We ran revPBE+D3 on cubic potassium trifluorozincate and found that its static dielectric constant is 10. When it is measured, the static permittivity is 8.6 (single crystal, infrared reflectivity at room temperature). When alpha-germanium monoselenide is calculated with r2SCAN+D3 (remark: D3 may have made this false), the volume is 24 Å³ per atom. In the lab, GeSe (Pnma) shows a volume of 22.57 Å³/atom (diffraction). We ran r2SCAN+rVV10, corrected for spin-orbit coupling on orthorhombic copper(II) telluride and found that its formation energy is -0.1 eV per atom. Experiment gives it a formation enthalpy of -23.19 kJ/mol, or -0.1202 eV/atom (powder, 298 K, high-speed emf). When ZnCr2Se4 (Fd-3m) is calculated with SCAN, the formation energy is -0.8 eV per atom. We ran PBE on γ′-Ni3Al (Pm-3m) and found that its bulk modulus is 182 GPa. Experiment gives it a bulk modulus of 171 GPa. We ran optB86b-vdW on Pd2In3 (P-3m1) and found that its lattice constant a is 4.557 Å and its lattice constant c is 5.582 Å. In the lab, it shows a = 4.537, c = 5.508 Å. When WOF4 (tungsten oxide tetrafluoride) (No. 2) is calculated with HSEsol (remark: it relaxed far from the starting structure), the calculated band gap is 6.5 eV. When NiMn (No. 123) is calculated with PBE0, the formation energy is -0.5 eV per atom. When GdPd (Cmcm) is calculated with HSE06+D3, the lattice constant a is 3.666 Å, the lattice constant b is 10.350 Å and the lattice constant c is 4.562 Å. In the lab, it shows a = 3.736, b = 10.55, c = 4.548 Å (diffraction, on the paper's own axes). We ran HSEsol on gamma-Ni31Si12 and found that its isotropic shear modulus is 73.7 GPa, its isotropic Young's modulus is 200 GPa, its isotropic Poisson's ratio is 0.359, its elastic constant C11 is 348 GPa, its elastic constant C12 is 196 GPa and its elastic constant C13 is 179 GPa. Experiment gives Ni31Si12 (P321) a Young's modulus of 177 GPa (average in polycrystalline thin film). We ran revTPSS on Cr5B3 (No. 140) and found that its magnetic moment is 0.0 μB per atom. We ran r2SCAN+rVV10, corrected for spin-orbit coupling on 1T-hafnium(IV) telluride and found that its formation energy is -1.0 eV per atom.